Crystal  Space group  System  experiment  Theory  Remark  Result
MoAs2  Pa-3  -  -  HSE  -  magnetic moment 0.7 μB/atom
CaPd2As2P2  #71  -  -  r²SCAN  -  density 5.304 g/cm³; mean distance to the nearest neighbour 2.448 Å; lattice constant a 5.467 Å; lattice constant b 7.155 Å; lattice constant c 7.438 Å; mean distance from P to its 4 nearest neighbours 2.336 Å
zinc silicon nitride  #166  uniaxially strained by +1.6% along [0001]  -  GGA-PBEsol  -  mean transverse strain -0.223 %
Sr4AgAu3P2Sb2  #44  -  -  GGA-PBEsol  -  formation energy -0.8 eV/atom
WNi3Cu2  #123  -  -  AM05  -  volume 12 Å³/atom
Ti6Nb2VZn3  Cmmm  -  -  GGA-PBEsol  -  density of states within about 0.4 eV of the Fermi level 1.258 states/eV per atom
rhombohedral potassium niobium oxide  #160  under biaxial strain of -1% in the (0001) plane  unstrained KNbO3 (P4mm): volume = 12.98 Å³/atom (diffraction)  SevenNet-0+D3(BJ) (machine-learned potential)  -  volume 13 Å³/atom
BeMg3Se4  #121  -  -  MACE-MPA-0 (machine-learned potential)  -  lowest optical phonon at the zone centre (negative if imaginary) 87.08 cm⁻¹
Nb3VP4  #156  -  -  PET-OMat-S (machine-learned potential)  doubtful: it relaxed to a cell whose proportions differ from the given one's by over 8%  formation energy -0.7 eV/atom
Zr2Cr3Ir  #166  in the unit cell of Zr2V3Ir  -  r2SCAN+rVV10  -  density of states within about 0.2 eV of the Fermi level 1.168 states/eV per atom
Sr2CdBi2  #36  -  -  r2SCAN+SOC  -  volume 36 Å³/atom
HfNbAg  #129  -  -  GGA-PBEsol  -  elastic constant C33 206.9 GPa; elastic constant C44 60.82 GPa; Poisson's ratio (Hill average) 0.325; longitudinal speed of sound in a polycrystal 4.411 km/s; transverse speed of sound in a polycrystal 2.245 km/s; elastic Debye temperature 284.0 K
La2SSeH2  #164  -  -  GGA-PBEsol  -  bulk modulus 83 GPa
TlNbOBr4  #5  under 1 GPa pressure  -  DFT-LDA  -  calculated band gap 0.9 eV
La6Ge2SeS3  #5  -  -  PET-OMAD-S (machine-learned potential)  -  transverse speed of sound in a polycrystal 1.842 km/s; elastic Debye temperature 206.2 K
LiGaSi2O6  C222  on the lattice of LiAlSi2O6  -  sX-LDA  -  calculated smallest direct gap 6.417 eV